Calculated properties

Q: What does WC give for ClF<sub>3</sub>K<sub>2</sub>Pd (Amm2, #38)?
A: The K<sub>0</sub> is 22 GPa.

Q: What does r²SCAN give for GePZr<sub>3</sub> (Cmcm, #63)?
A: The K<sub>0</sub> is 125 GPa.

Task: estimate the GGA-PBEsol result for CeCs<sub>2</sub>I<sub>6</sub> (P-3m1, #164).
Answer: K<sub>0</sub> 11 GPa

Task: estimate the r²SCAN result for Ba<sub>2</sub>CaF<sub>2</sub>Se<sub>2</sub> (P-4m2, #115).
Answer: K<sub>0</sub> 45 GPa

Q: What does r²SCAN give for LaLi<sub>5</sub> (F-43m, #216)?
A: The K<sub>0</sub> is 17 GPa.

Task: estimate the PET-OMat-S (machine-learned potential) result for Co<sub>3</sub>Lu<sub>2</sub>NiSi<sub>4</sub> (I2<sub>1</sub>2<sub>1</sub>2<sub>1</sub>, #24).
Answer: K<sub>0</sub> 146 GPa

Task: estimate the PET-MAD-S 1.6 (machine-learned potential) result for AlBaInPo<sub>4</sub> (P4<sub>2</sub>22, #93).
Answer: K<sub>0</sub> 22 GPa

Task: estimate the PET-OMat-S (machine-learned potential) result for Cd<sub>2</sub>MgSSe<sub>2</sub> (P3m1, #156).
Answer: K<sub>0</sub> 63 GPa

Task: estimate the GGA-PBEsol result for AlBr<sub>4</sub>Cu (I-4, #82) (at the lattice parameters of CuGaBr<sub>4</sub>).
Answer: K<sub>0</sub> 8 GPa

Task: estimate the PET-OMat-S (machine-learned potential) result for AlMnPb (P4/nmm, #129).
Answer: K<sub>0</sub> 44 GPa

Task: estimate the GGA-PBEsol result for LaPRh (P6<sub>3</sub>/mmc, #194).
Answer: K<sub>0</sub> 126 GPa

Q: What does PET-OMAD-S (machine-learned potential) give for SrLaCu2Al12 (I4/mmm)?
A: The K<sub>0</sub> is 69 GPa.

Task: estimate the GGA-PBEsol result for Al<sub>5</sub>GaNi<sub>6</sub> (Cmmm, #65).
Answer: K<sub>0</sub> 175 GPa

Q: What does SevenNet-l3i5 (machine-learned potential) give for wurtzite CdO (relaxed from Cmc2_1)?
A: The K<sub>0</sub> is 99 GPa.
As measured, CdO (Fm-3m) has a bulk modulus of 147 GPa (powder, high-pressure X-ray diffraction).

Q: What does PET-OMAD-S (machine-learned potential) give for Ca4NiO6 (R-3c)?
A: The K<sub>0</sub> is 118 GPa.

Q: What does GGA-PBEsol give for Ni5InP (P4/mmm)?
A: The K<sub>0</sub> is 194 GPa.

Q: What does MACE-MPA-0 (machine-learned potential) give for As<sub>4</sub>Hf<sub>3</sub>O<sub>2</sub>Zr (Amm2, #38)?
A: The K<sub>0</sub> is 63 GPa.

Q: What does r²SCAN give for Ge<sub>2</sub>PbSi (Pmm2, #25)?
A: The K<sub>0</sub> is 57 GPa.

Task: estimate the PET-OMAD-S (machine-learned potential) result for AgBiNa<sub>2</sub>S<sub>4</sub> (P2, #3).
Answer: K<sub>0</sub> 34 GPa

Q: What does r²SCAN give for Al<sub>4</sub>Co<sub>5</sub>Cu (P4/mmm, #123)?
A: The K<sub>0</sub> is 152 GPa.

Q: What does MACE-MPA-0 (machine-learned potential) give for MnRhAu (P4/nmm)?
A: The K<sub>0</sub> is 136 GPa.

Task: estimate the MACE-MPA-0 (machine-learned potential) result for K<sub>3</sub>OsS<sub>4</sub> (I4/mmm, #139) (remark: doubtful: it relaxed to a cell whose proportions differ from the given one's by over 8%).
Answer: K<sub>0</sub> 21 GPa

Q: What does PET-OMAD-S (machine-learned potential) give for BeHgGe2P4 (I-4)?
A: The K<sub>0</sub> is 81 GPa.

Task: estimate the PET-OMat-S (machine-learned potential) result for Ge<sub>2</sub>Ir<sub>2</sub>Y (P4/nmm, #129).
Answer: K<sub>0</sub> 159 GPa